Simulation summary

InBi (P4/nmm), (101) surface, 10.4 Å film by DFT-r2SCAN (remark: doubtful: it includes the strain energy of another functional's geometry) → γ_surf 0.32 J/m²
ScNi, film with its surfaces parallel to the (110) planes, ≈9 Å thick, Ni → Pd substitution at the outermost Ni sites by vdW-DF-C09 → theoretical band gap 0.00 eV
Fe3Al (I4/mmm), (100) surface, 6.0 Å film by DFT-HSE06 (remark: doubtful: the run may have ended in a false, metastable or unconverged electronic or spin state) → magnetic moment 2.10 μB per atom
ordered K0.8Na0.2At (R-3m, no. 166) by PET-MAD-S 1.6 (machine-learned potential) → lowest zone-centre optic mode frequency (negative when imaginary) 19.02 1/cm
K3Ta2PbO9 (P-3m1, no. 164), neutral potassium monovacancy (site 2 of 2), 30-atom cell, chemical potentials of the pure elements by TM (remark: doubtful: it includes the strain energy of another functional's geometry) → formation energy E_f 5.05 eV
CuTa2O6 (Immm, no. 71), aluminum substituting for copper (site 2 of 2), 1 out of 4 by DFT-HSE06 (remark: doubtful: it includes the strain energy of another functional's geometry) → substitutional energy -3.65 eV
alpha-HgS, selenium substituting for mercury, 1 out of 12 by DFT (LDA) (remark: doubtful: it includes the strain energy of another functional's geometry) → substitutional energy 1.80 eV
Sc4IrNi2Zn (R-3m, no. 166), neutral zinc monovacancy, 32-atom cell, chemical potentials of the pure elements by DFT-PBEsol → formation energy E_f 0.97 eV
InAl2Sb3 (Imm2), (010) surface, 20.0 Å film by DFT-r2SCAN → electron affinity χ 4.10 eV
RaSnF6 (R-3), neutral F vacancy, 24-atom cell, from the pure elements by DFT-PBEsol → formation energy E_f 4.54 eV
La2ZnVO6 (R-3, no. 148) by r2SCAN+D3(BJ)-ATM → largest local magnetic moment (spin contribution) 0.834 Bohr magnetons
Hf5S6Se4 (C2/m), sheet, 2 layers by r2SCAN+rVV10 → E_vac − E_VBM 6.24 eV
FrRb2Br3(10-10) slab (P-3m1, no. 164), slab thickness = 17.1 Å by SG4 → electron affinity χ 1.66 eV
Li2HfCl6, bromine substituting for chlorine in a sheet, 1 out of 24 by HSE12s → E_vac − E_VBM 8.92 eV
BaAu2Sn2(100) slab (P4/nmm, no. 129), slab thickness = 4.8 Å by vdW-DF3-opt2 → vacuum work function 3.61 eV
In2Ga4As5Sb (Pm, no. 6), iron substituting for gallium (site 1 of 4), 1 out of 8 by r2SCAN+rVV10 (remark: doubtful: the moment doesn't fit the electron count, so bands are partly filled on this k-mesh) → theoretical ε(lowest unoccupied) − ε(highest occupied) 0.000 eV
Mo2Mn3Co (R-3m, no. 166) by PET-OMat-S (machine-learned potential) → elastic constant C44 104.6 GPa, Poisson's ratio (Hill) 0.310, vL (polycrystal) 6.437 km s⁻¹, transverse wave speed cT in a polycrystalline solid 3.380 km s⁻¹, ΘD (elastic) 488.5 K
Ta2W2VC5 (I4/mmm, no. 139) by DFT-r2SCAN → DOS within ~0.4 eV of EF 0.461 states/eV per atom
Nb3WMn8 (P3m1), Cu substituting for Mn (site 2 of 4), 1 in 24 by DFT (LDA) (remark: doubtful: it includes the strain energy of another functional's geometry) → substitutional energy 0.61 eV
Pt2B(010) slab (Pnnm, no. 58), slab thickness = 13.9 Å by DFT (LDA) (remark: doubtful) → DOS within ~0.2 eV of EF 0.303 states/eV per atom
MoNiAu2(110) slab (P4mm, no. 99), slab thickness = 5.8 Å by DFT-r2SCAN → vacuum work function 4.81 eV
ordered Mg0.25Cd0.25Hg0.5S (P-4m2, no. 115) by DFT-HSE06 → volume per atom 25.0 Å³ per atom
ZnHfN2 (R-3m), (11-20) surface, 9.9 Å film by DFT-HSE06 → mean nearest-neighbour (NN) spacing 1.876 angstrom, height difference between the highest and lowest nuclei in the film 8.560 angstrom, closest atom–atom distance 1.806 angstrom
Rh2Ni3(10-11) slab (R-3m, no. 166), slab thickness = 4.5 Å by PBEsol+DMFT → largest local d moment surviving at long times in the paramagnet 0.631 Bohr magnetons, max. instantaneous d moment 1.295 Bohr magnetons, quasiparticle mass renormalization 2.155
Ra2AuO3(001) slab (Immm, no. 71), slab thickness = 6.7 Å by DFT-PBEsol → γ_surf 0.48 J/m²
Cs2AgF4 (I4/mmm) by DFT-r2SCAN → length of lattice vector a 4.449 angstrom, unit cell dimension c 14.62 angstrom, volumetric mass density 5.163 g/cm3, mean nearest-neighbour (NN) spacing 2.429 angstrom, closest atom–atom distance 2.184 angstrom; vs experimental value: a = 4.59, c = 14.213 Å (295 K, neutron powder diffraction)
Co2Ni (I4/mmm, no. 139) by DFT-r2SCAN → DOS within ~0.2 eV of EF 0.821 states/eV per atom, avg. Fermi velocity vF 3.813 10⁵ m/s, DOS spin polarization near EF -70.79 %, largest local magnetic moment (spin contribution) 1.880 Bohr magnetons
Ca2Ni3GaSi4 (C222, no. 21), cobalt substituting for nickel (4-fold site), 1 out of 9 by DFT-r2SCAN → length of lattice vector a 5.598 angstrom, b 5.577 angstrom, unit cell dimension c 9.916 angstrom, average of the 4 shortest interatomic distances from the doping site 2.406 angstrom, volumetric strain based on volume per atom -0.215 %
orthorhombic NaBF4(100) slab, slab thickness = 6.8 Å by r2SCAN+D4 → E_vac − E_VBM 9.93 eV
ordered SrMg0.5Zn0.5(110) slab (Fm-3m, no. 225), slab thickness = 11.2 Å by DFT-HSE06 → theoretical band gap 0.00 eV
ordered Hf0.8Ti0.2S2 (P-3m1, no. 164), antimony substituting for titanium, 1 out of 4 by r2SCAN+D3(BJ)-ATM → substitutional energy 3.69 eV
PtPd3Te8 (P-3m1) by DFT-PBEsol → ΔEf -0.38 eV/atom